r2SCAN+U predicts that 6H-caesium nickel fluoride [P63/mmc] has an average electron effective mass of 6.20 m₀. r2SCAN predicts that NaPtAtO6 [P312] has an energy above the hull (EAH) of 71 meV per atom, a theoretical density of 7.01 g/cc and an energy of formation including the spin-orbit interaction of -0.593 eV atom⁻¹. r2SCAN predicts that Hf2Pd9Te [P4/mmm] has a mean atomic volume of 16 Å^3/atom. r2SCAN+rVV10 predicts that Y4GeSb2As [P2/m] has an unscreened free-electron (Drude) plasma energy of 3.25 eV, a minimum unscreened plasma energy over polarizations of 3.10 eV, an energy of the lowest-lying plasmon of 15.38 eV, a solar absorptance αs (opaque) of 58 %, a fraction of daylight transmitted by a 10-nm-thick film of 48 % and a hyperbolic bandwidth of 0.00 eV. r2SCAN predicts that BaY2Ag3 [P4/mmm] has a reflectivity (450 nm) of 40 %, a reflectivity (550 nm) of 35 %, a reflectivity (633 nm) of 35 % and a reflectivity (650 nm) of 42 %. r2SCAN predicts that KBeTiS3 [Cmcm] has an electric field gradient (EFG) Vzz at potassium nuclei of -1.37 ×10²¹ V/m², a ηQ(K) of 0.85, a K NQCC (absolute value) of 2.00 MHz, a frequency of the uppermost K NQR line of 1.11 MHz, an electric field gradient (EFG) Vzz at beryllium nuclei of -0.20 ×10²¹ V/m² and a ηQ(Be) of 0.64. r2SCAN predicts that Ca2MgPt2Ge3 [Cm] has an average interband ε₂ between 800 and 2500 nm of 29. r2SCAN+rVV10 gives ScI2 [P63mc] a CIELAB lightness of 37, an a* (CIELAB colour) of -2, a CIE 1976 b* coordinate of -12 and a C* value in CIELAB color space of 12. r2SCAN gives Ba2Au4Ga3Sb [P-4m2] an electronic DOS at the Fermi energy of 0.57 per eV per atom. r2SCAN+rVV10 predicts that palladium ditelluride (PdTe2) [C2/m] has a plasma energy ħω_p of 3.83 eV, an rms electron group velocity at EF of 5.45 ×10⁵ m/s, a product of electrical resistivity ρ and carrier mean free path λ of 19.7 ×10⁻¹⁶ Ω m², a minimum unscreened plasma frequency of 3.14 eV, a largest principal plasma frequency of 4.46 eV and a resistivity scaling figure of merit ρλ for the best axis of 15.2 ×10⁻¹⁶ Ω m². In experiments on PdTe2 (P-3m1), the plasma energy is 4.5 eV (in the basal plane, 10 K, infrared reflectivity). r2SCAN predicts that Pr4Pd10In21 [C2/m] has a mean atoms-in-molecules (AIM) charge on Pr of 1.42 e, a mean atoms-in-molecules (AIM) charge on Pd of -0.93 e and a mean atoms-in-molecules (AIM) charge on In of 0.17 e. r2SCAN gives Hf4In5Ga2 [P2/m] a 5d-projected local density of states at the Fermi level per eV per hafnium atom of 0.65, a 5s-projected local density of states at the Fermi level per eV per indium atom of 0.022, a 5p-projected local density of states at the Fermi level per eV per indium atom of 0.12, a 4s-projected local density of states at the Fermi level per eV per gallium atom of 0.017 and a 4p-projected local density of states at the Fermi level per eV per gallium atom of 0.14.